Computed values

Calculations on a sheet of SnGeO4 (+0.8% uniaxial strain along a shortest lattice vector) with PET-MAD-S 1.6 (machine-learned potential) yield a lowest zone-centre optic mode frequency (negative when imaginary) of 126.1 cm-1.
With rev-vdW-DF2, we obtain for lead dibromide (Cmce, #64) (remark: doubtful: a label or description may not fit the structure that was computed; without LO-TO splitting) a highest optical phonon frequency at Γ of 144 cm-1.
With SevenNet-0+D3(BJ) (machine-learned potential), we obtain for GaSBr (Pmmn) (remark: without LO-TO splitting) a highest optical phonon frequency at Γ of 279 cm-1.
With DFT-LDA, we obtain for boron arsenide (P6₃/mmc, #194) ((0001) in-plane biaxial strain of +1%) (remark: without LO-TO splitting) a highest optical phonon frequency at Γ of 815 cm-1. In the lab, unstrained BAs (zinc blende, F-43m) shows a highest zone-centre phonon of 698 cm⁻¹ (single crystal, 294 K, Raman spectroscopy).
Calculations on In2PAs (R3m) with DFT (PBEsol) yield an a of 4.230 Å, a c-axis length of 41.45 Å, a theoretical density of 5.205 g/cm3 and a mean nearest-neighbour distance of 2.575 Å.
Calculations on BaMnSTe (Pmm2) with DFT (PBEsol) yield a near-Fermi-level density of states (DOS, window half-width ≈ 0.2 eV) of 0.343 states/eV per atom, a spin polarisation in the vicinity of the Fermi level of -32.96 % and a maximum site-projected spin moment of 4.083 μ_B.
Calculations on PbSi₄C₃Ge₂ (P3m1, #156) with r2SCAN+rVV10 (remark: doubtful: it includes the strain energy of another functional's geometry) yield a ΔHf of 0.1 eV atom⁻¹.
Calculations on a freestanding sheet of GST124 (+1% in-plane biaxial strain) with DFT (PBEsol) (remark: doubtful) yield an E_vac − E_CBM of 4.4 eV.
With DFT (PBE), we obtain for ordered PtIn₁.₅Ga₀.₅ (P-4m2, #115) an atomic volume of 21 Å3/atom.
With SevenNet-l3i5 (machine-learned potential), we obtain for Mg₃SSe₂ (Imm2, #44) a ΔHf of -1.3 eV atom⁻¹.
Calculations on Fe₇Ni (Im-3m, #229) ((111) in-plane biaxial strain of -0.8%) with DFT (PBE) yield an atomic volume of 12 Å3/atom.
With DFT (r2SCAN), we obtain for CaAgGe (P-62m, #189) ((0001) in-plane biaxial strain of +1.5%) an atomic volume of 22 Å3/atom.
Calculations on Lu3ZrP4 (Pm-3m) with PET-OMAD-S (machine-learned potential) yield an atomic volume of 19 Å3/atom.
With PBE+D3, we obtain for boron nitride (F-43m, #216) a relative permittivity εr (electronic contribution, averaged over directions) of 4.598, a direction-averaged n(0) of 2.144 and a birefringence Δn (ne − no) of 0.000. In experiments on it, the electronic permittivity is 4.5 (zincblende) and the refractive index is 2.117 (zincblende, nominally at 540-590 nm). In experiments on BN (hexagonal layered (hBN), P63/mmc), the size of the birefringence is 0.9 (single crystal, at 250 nm, optically negative, imaging spectroscopic ellipsometry).
Calculations on ordered ZnSe₀.₂₅Te₀.₇₅ (R3m, #160) with Stillinger-Weber (force field) yield a bulk modulus B of 64 GPa.
Calculations on 3R-copper indium oxide with GW (G0W0 from PBE) yield a calculated E_gap of 1.3 eV.